formula & symmetry & system & method & remark & result & experimental value \\
\hline
IrGd3Na3As4 & P6_3mc, no. 186 & - & PBE+U & - & net magnetization 1.99 Bohr magnetons per atom & - \\
GeSi11 & P3m1 & - & DFT (r2SCAN) & - & average volume per atom 20.3 Å³/atom & - \\
TiLaNO2 & I2_12_12_1, no. 24 & - & DFT (r2SCAN) & - & average volume per atom 12.3 Å³/atom & - \\
Li2NbBiO6 & R3 & - & DFT-PBEsol & - & electron effective mass m* 0.62 m₀ & - \\
Cu2Co & I4/mmm, no. 139 & under biaxial strain of -1% in the (110) plane & vdW-DF-cx & - & net magnetization 0.51 Bohr magnetons per atom & - \\
MoN & P-62m, no. 189 & - & SevenNet-0 (machine-learned potential) & - & average volume per atom 11.1 Å³/atom & MoN (P63mc): volume = 10.01 Å³/atom (diffraction) \\
AlScCu2O4 & P-6m2, no. 187 & - & MACE-MPA-0 (machine-learned potential) & - & average volume per atom 11.7 Å³/atom & - \\
Al3Ga2InN6 & P31m, no. 157 & - & DFT (r2SCAN) & - & Debye temperature from elastic constants 678.8 K & - \\
PtCo3Fe2 & Cmmm, no. 65 & -3% uniaxial strain parallel to [001] & DFT-PBE & - & computed E_gap 0.00 eV & - \\
Ca2SO & P4/mmm, no. 123 & - & DFT-PBE & doubtful: it includes the strain energy of another functional's geometry & ΔE_f -2.28 eV per atom & - \\
W3MoS8 & Imm2, no. 44 & under biaxial strain of +1.6% in the (001) plane & PBE+D3(BJ) & - & maximum first-shell Mo–neighbour separation r_max 2.412 Å; lattice strain perpendicular to the (001) planes -0.408 % & - \\
ZnMgO2 & Pmc2_1, no. 26 & - & rigid-ion Morse (force field) & - & average volume per atom 11.8 Å³/atom & - \\
SnGeO4 & Pnc2, no. 30 & - & DFT (LDA) & doubtful: it includes the strain energy of another functional's geometry & ΔE_f -1.98 eV per atom & - \\
Ge3BiSb5Te12 & - & 2D sheet & DFT (r2SCAN) & - & VBM depth below vacuum 5.07 eV & - \\
Al2Mg & Fd-3m, no. 227 & under biaxial strain of +0.75% in the (001) plane & DFT-PBEsol & - & density 2.325 g/cm^3; average distance from each atom to its closest neighbor 2.847 Å; shortest Mg–X distance (X in the first shell) 3.147 Å; maximum first-shell Mg–neighbour separation r_max 3.312 Å; lattice strain perpendicular to the (001) planes -0.778 % & - \\
TaHfVSe6 & P3m1, no. 156 & under biaxial strain of +1.5% in the (0001) plane & PBE+D3(BJ) & - & average volume per atom 21.8 Å³/atom & - \\
Li2FeO3 & Cmc21 & -1% biaxial strain in the (100) plane & DFT-PBEsol & - & maximum local spin moment 2.630 μB; strain-induced change in total energy 1.278 meV/atom; mean in-plane normal stress in the tension-positive convention -1.590 GPa & - \\
FeN & I4/mmm & - & r2SCAN+rVV10 & - & N(E) within ~0.4 eV of E_F 0.814 states/eV per atom; maximum local spin moment 2.801 μB & - \\
Ta2CaSrO6 & I-42m, no. 121 & - & DFT (r2SCAN) & doubtful: it includes the strain energy of another functional's geometry & ΔE_f -3.11 eV per atom & - \\
IrRuLi4O6 & C2, no. 5 & under biaxial strain of +0.8% in the (010) plane & TPSS & - & maximum local spin moment 1.672 μB & - \\
HfTi2CN2 & Imm2, no. 44 & - & BLYP & - & N(E) within ~0.4 eV of E_F 0.357 states/eV per atom & - \\
Ag2P2S3Te3 & Cm & - & DFT-PBE & - & computed direct gap E_g,dir 0.227 eV & - \\
Bi2MnSe4 & - & 2D sheet & PBE+U & - & maximum local spin moment 4.623 μB & - \\
MoWO6 & Fm-3m, no. 225 & +2.4% equibiaxial strain in (001), other strain components zero & DFT (r2SCAN) & - & average distance from each atom to its closest neighbor 1.899 Å; shortest Mo–X distance (X in the first shell) 1.857 Å; maximum first-shell Mo–neighbour separation r_max 1.967 Å & - \\